Within PBE, Sn<sub>2</sub>Pb<sub>3</sub>Si<sub>3</sub> (No. 160) ((0001)-plane biaxial strain: +2%, cell clamped out of plane) is found to have an average nearest-neighbor distance ⟨d<sub>NN</sub>⟩ of 2.745 angstrom, a distance from lead to the closest atom in its first coordination shell of 2.730 angstrom and a longest Pb–neighbour distance in the first coordination sphere of 2.992 angstrom.

Within MACE-MPA-0+D3(BJ) (machine-learned potential), InGa2AlO6 (R3) is found to have an enthalpy of formation of -2.3 eV atom⁻¹.

B1 sodium bromide was studied in PBEsol, where its conduction-band effective mass equals 0.31 mₑ.

In the lab, LiAlO2 (P41212) shows a volume of 10.52 Å³/atom (diffraction). layered α-lithium aluminate was studied in PBEsol, where its average volume per atom equals 8 Å3/atom.

Al2AsSb (P-4m2) was studied in LDA, where its average volume per atom equals 25 Å3/atom.

SrPb2Zr3O9 (Amm2) was studied in PBEsol, where its directionally averaged hole effective mass (harmonic mean) equals 1.696 mₑ.

Be<sub>3</sub>CdS<sub>2</sub>Te<sub>2</sub> (No. 160) (fixed Be<sub>3</sub>ZnS<sub>2</sub>Te<sub>2</sub> cell) was studied in MACE-MPA-0 (machine-learned potential), where its shear modulus (VRH average) equals 27.16 GPa, its isotropic Young's modulus in the Voigt–Reuss–Hill (VRH) scheme equals 72.57 GPa, its elastic stiffness constant C<sub>11</sub> equals 112.4 GPa, its elastic stiffness constant C<sub>12</sub> equals 55.29 GPa, its elastic stiffness constant C<sub>13</sub> equals 47.23 GPa and its elastic stiffness constant C<sub>33</sub> equals 140.2 GPa.

Within vdW-DF-cx, TaVSe<sub>5</sub> (No. 107) is found to have a magnetic moment per atom of 0.1 Bohr magnetons per atom.

Zr<sub>2</sub>CSe MAX phase (No. 194) was studied in TPSS, where its average DOS within approximately ±0.2 eV of the Fermi level equals 0.199 states/eV per atom.

When HfO2 (P21/c) at ambient pressure is measured, the highest zone-centre phonon is 773 cm⁻¹ (Raman scattering). HfO2 (P42/nmc) (at 2.5 GPa) was studied in PBE (remark: without LO-TO splitting), where its top zone-centre optical mode equals 667 cm-1.

Mg<sub>2</sub>Cd<sub>3</sub>Sn<sub>3</sub>O<sub>8</sub> (No. 5) was studied in PBE+D3, where its directionally averaged hole effective mass (harmonic mean) equals 0.838 mₑ.

Within PBE+D3(BJ), nevskite (bismuth monoselenide) (-4.5% (0001) biaxial strain) is found to have an ε<sub>zz</sub> (z normal to the (0001) plane) of 5.813 %.

Within SevenNet-0 (machine-learned potential), In<sub>6</sub>P<sub>3</sub>AsSb<sub>2</sub> (No. 6) (remark: without LO-TO splitting) is found to have a top zone-centre optical mode of 289 cm-1.

ordered AgIn<sub>0.5</sub>Al<sub>0.5</sub>Se<sub>2</sub> (No. 40) was studied in PBEsol, where its enthalpy of formation equals -0.4 eV atom⁻¹.

NbMoCo<sub>6</sub> (No. 187) was studied in PET-OMat-S (machine-learned potential), where its K<sub>0</sub> equals 223 GPa.

Within PBE, HfTaV<sub>2</sub>Si<sub>4</sub> (No. 47) is found to have an average DOS within approximately ±0.2 eV of the Fermi level of 0.588 states/eV per atom.

Within PBEsol, an atomically thin sheet of ZrSnSe<sub>4</sub> (ε<sub>biax</sub> = -1% in plane) is found to have an electron work function of 5.8 eV.

Within LDA, ordered Mg<sub>0.5</sub>Cd<sub>0.5</sub>Te (No. 156) (+3% axial strain in the [11-20] direction) is found to have a ΔE vs. the undeformed cell of 3.201 meV/atom and a uniaxial normal stress (compression negative) of 1.057 GPa.

Within TPSS, V<sub>2</sub>WTiO<sub>8</sub> (No. 6) (fixed Nb<sub>2</sub>WTiO<sub>8</sub> cell) is found to have an average DOS within approximately ±0.4 eV of the Fermi level of 0.313 states/eV per atom, a spin polarization P close to the Fermi level of 73.17 % and a maximum local spin moment of 1.693 Bohr magnetons.

WTiO<sub>4</sub> (No. 65) was studied in LDA (remark: doubtful: it includes the strain energy of another functional's geometry), where its enthalpy of formation equals -2.8 eV atom⁻¹.

BaCaHf2O6 (P4/mmm) was studied in LDA, where its wavenumber of the lowest-lying optical phonon at the Brillouin zone centre (negative if imaginary) equals -142.9 cm-1.

Pb2STe (Pmm2) (-3% biaxial strain in the (100) plane) was studied in GLLB-SC, where its conduction-band effective mass equals 0.22 mₑ.

ordered Sn<sub>0.75</sub>Si<sub>0.25</sub>O<sub>2</sub> (No. 65) (+2% axial strain in the [001] direction) was studied in PW91, where its ΔE vs. the undeformed cell equals 4.322 meV/atom and its uniaxial normal stress (compression negative) equals 5.859 GPa.

Within PET-OMat-S (machine-learned potential), Cu2Mn2AsSb (P4mm) is found to have an elastic stiffness constant C<sub>44</sub> of 6.83 GPa.